Calculated properties

Ti3Pd2CdO (Fd-3m)
functional: r2SCAN
ΔEf: -1.05 eV/atom

BeCN₂ (Cmc2₁), temperature: 300
functional: PET-MAD, anharmonic (SCPH), on a structure that the potential relaxed and DFT didn't
lowest static phonon frequency in the supercell at 300 K (SCPH, machine-learned potential): 47 cm-1
lowest cell-doubling ω_static (SCPH, 300 K, MLIP): 76 cm-1
static frequency of the lowest-lying zone-centre optic mode, provided it is polar, at 300 K by SCPH with a machine-learning interatomic potential: 268 cm-1
lattice anharmonicity σ for thermal plus zero-point displacements at 300 K by SCPH with a machine-learning force field: 0.20
SCPH phonon free energy at 300 K using a machine learning interatomic potential: 137.6 meV atom⁻¹
onset temperature of phonon stability (SCPH, ML potential): 0.0 K

Cs₃Cu₅O₄ (C2/m)
functional: r2SCAN
net magnetization: 0.00 Bohr magnetons per atom

LiAg₂VS₄ (Pmn2₁)
functional: r2SCAN
average volume per atom: 21.6 A^3/atom

La₃Cu₃Sb₄ (I4̄3d)
functional: r2SCAN
theoretical density: 7.52 g cm⁻³
signed distance to the hull of all other phases (positive above): -6 meV atom⁻¹
E_coh: 4.31 eV/atom

BeSiSb2 (Pna21)
functional: PBEsol, with the gap widened to HSE06's
electronic dielectric constant with a scissor shift to the HSE06 band gap: 11.6
ε_static (Eg widened to the HSE06 value): 11.9

WPtBe4 (F-43m)
functional: r2SCAN
theoretical density: 11.18 g cm⁻³
E_coh: 4.97 eV/atom
total DOS at the Fermi energy: 0.603 per eV per atom

Pd₂In₂Ga (P3̄m1)
functional: r2SCAN
computed E_gap: 0.00 eV

Ag₂TeCl₆ (P3̄1m)
functional: r²SCAN+rVV10
bulk modulus: 46 GPa

MoAs2Te2 (P3m1)
functional: HSE06
computed direct gap Eg^dir: 1.41 eV

Sc6Ti2N7 (Fm-3m)
functional: r2SCAN
r2SCAN square-wire resistivity ρ (w = 8 nm, T = 300 K): 45.8 uOhm cm

Pt₂ZrSe₄ (I4₁/a)
functional: r²SCAN+rVV10
bulk modulus: 111 GPa

ZnGeN₂ (P4̄m2), temperature: 300, grain: 20
functional: HSE06
lattice thermal conductivity along the c axis at 300 K (BTE, HSE06): 65.57 W m⁻¹ K⁻¹

Tc₂Ru₂C (P6₃/mmc)
functional: r2SCAN
theoretical density: 11.14 g cm⁻³
signed distance to the hull of all other phases (positive above): 53 meV atom⁻¹
E_coh: 6.56 eV/atom
total DOS at the Fermi energy: 0.66 per eV per atom

YZnSi (P6₃/mmc), (101̄3) facet
functional: r2SCAN
surface energy σ: 1.41 J m-2

LiCaBr₃Cl₂ (P2₁)
functional: HSEsol
computed E_gap: 2.77 eV

Rb₂Si₄O₉ (P1̄)
functional: r2SCAN
theoretical density: 2.81 g cm⁻³
signed distance to the hull of all other phases (positive above): -2 meV atom⁻¹
E_coh: 5.91 eV/atom
observed: Rb2Si4O9 (amorphous): density = 2.862 g/cm³

YPSe₄ (P1̄)
functional: HSE06
computed E_gap: 1.99 eV

CsFe₂As₂ (I4/mmm)
functional: r2SCAN
theoretical density: 5.39 g cm⁻³
signed distance to the hull of all other phases (positive above): -80 meV atom⁻¹
E_coh: 3.56 eV/atom

ThSiC₂ (I4̄2d)
functional: r2SCAN
net magnetization: 0.00 Bohr magnetons per atom

cristobalite-type BPO₄, temperature: 300, mass of: B, mass: 69.7
functional: Boltzmann equation in r²SCAN+rVV10, with B's mass set to 69.7
r2SCAN Boltzmann-transport lattice thermal conductivity κ_lat at 300 K, averaged over x, y and z, with the mass of one element artificially changed: 48.77 W m⁻¹ K⁻¹
largest principal value of the r2SCAN BTE lattice thermal conductivity tensor at 300 K with the mass of one element artificially altered: 52.41 W m⁻¹ K⁻¹
lattice thermal conductivity along the least conductive direction at 300 K (BTE, r2SCAN, one element's atomic mass modified): 41.50 W m⁻¹ K⁻¹
r2SCAN-BTE phonon thermal conductivity anisotropy factor (highest/lowest direction) at 300 K after changing the atomic mass of one element: 1.26
isotopically pure average lattice thermal conductivity at 300 K (r2SCAN, BTE, one element's mass changed): 52.27 W m⁻¹ K⁻¹
mean phonon Γ/ω at 300 K (r2SCAN BTE, atomic mass of one species altered): 0.79 %

HgIn2Se2 (P-6m2)
functional: r²SCAN+rVV10
net magnetization: 0.00 Bohr magnetons per atom

SiO2 (C2)
functional: r2SCAN
average volume per atom: 15.1 A^3/atom
observed: SiO2 (P3221): volume = 12.56 Å³/atom (diffraction)

Nb₃TeIBr₃Cl₃ (Cm)
functional: r²SCAN+rVV10
average volume per atom: 27.0 A^3/atom

AgZn₃ (P6̄m2), (202̄1) facet
functional: r2SCAN
surface energy σ: 0.89 J m-2

ScZr₂N₃ (P3̄m1)
functional: PBEsol
net magnetization: 0.00 Bohr magnetons per atom

Cu₂AuTaTe₄ (P4̄2m), temperature: 600, bands: hse06, carriers: electrons, doping: 19
functional: strained cells' stresses (r²SCAN)
longitudinal (P-wave) modulus fed into AMSET: 61 GPa

Mg₆Be₂₄Se₂₅S₅ (Pm)
functional: r²SCAN+rVV10
average volume per atom: 17.3 A^3/atom

PF₃ (Cm), no spin
functional: r²SCAN+rVV10
average volume per atom: 15.8 A^3/atom

CuBSe2 (Pna21)
functional: HSE06
optical dielectric constant: 7.58
wavenumber of the lowest optical phonon at the Γ point: 71 cm-1
highest phonon frequency at Γ with the non-analytical term correction: 659 cm-1

SrTc2Ge2 (Imma)
functional: r2SCAN
modulus of rigidity: 67 GPa
Young's modulus of elasticity: 161 GPa

K₃Mn₂O₈ (R3̄m)
functional: PBEsol
bulk modulus: 29 GPa